At the r2SCAN+D3(BJ) level, C18H16S2 (space group P21/c) shows a volume of 9.8 Å³ per atom. In experiments on it, the volume is 10.58 Å³/atom (300 K, diffraction).